First-principles data

formula & space group & theory & remark & enthalpy of formation [eV/atom] & observed \\
\hline
RbTlNiO$_{2}$ & Cccm & PBE+U & - & -0.92 & - \\
WO$_{3}$ & P$\bar{4}$2$_{1}$m & PBEsol & - & -2.27 & WO3 (P21/c): formation enthalpy -836.8 kJ/mol (298 K) \\
BaCaZr$_{2}$O$_{6}$ & P4/mmm & PBEsol & - & -3.28 & - \\
LaAgSTe & P2$_{1}$/c & MACE-MPA-0 (machine-learned potential) & - & -1.29 & - \\
Sc$_{2}$AlInN$_{4}$ & Pmm2 & PBEsol & - & -1.23 & - \\
Heusler MnCo$_{2}$Ge & - & r2SCAN & - & -0.31 & formation enthalpy -126.4 kJ/mol (powder, 298 K, high-temperature direct synthesis calorimetry) \\
WMoGeSi$_{3}$ & Amm2 & PBEsol & - & -0.41 & - \\
NbSn$_{3}$S$_{7}$Se & P3m1 & PBEsol & doubtful: it includes the strain energy of another functional's geometry & -0.36 & - \\
Ge$_{7}$Si$_{3}$ & R3m & PET-OMAD-S (machine-learned potential) & - & 0.01 & - \\
Mg2SbBr & R-3m & PET-OMat-S (machine-learned potential) & - & -0.68 & - \\
InGa7Te8 & P3m1 & PBEsol+D3(BJ) & doubtful: it includes the strain energy of another functional's geometry & -0.23 & - \\
Li$_{4}$Cr$_{3}$Mn$_{3}$O$_{12}$ & F222 & PBE+U & - & -2.17 & - \\
YIr$_{5}$ & P6/mmm & MACE-MPA-0 (machine-learned potential) & - & -0.26 & - \\
LiMg$_{5}$O$_{3}$F$_{5}$ & R3m & vdW-DF2 & - & -3.45 & - \\
P$_{2}$OSe$_{2}$ & P4/nmm & LDA & - & -0.22 & - \\
Li$_{2}$VSe$_{2}$ & Fmm2 & r2SCAN & doubtful: it includes the strain energy of another functional's geometry & -1.00 & - \\